Bi substituting for Te (3-fold site) in Sn2Ge2Se3Te (space group Pm) (1 in 4) was studied in rVV10, where its calculated width of the largest electronic gap close to EF equals 0.410 eV and its calculated E_LUMO − E_HOMO equals 0.000 eV. The point defect B_Ge in clinoenstatite-type magnesium metagermanate (25% B) was studied in HISS (remark: doubtful), where its calculated width of the largest electronic gap close to EF equals 3.884 eV. Experiment gives undoped MgGeO3 (Pbca) an optical gap of 5.68 eV (polycrystal, 295 K, diffuse reflectance).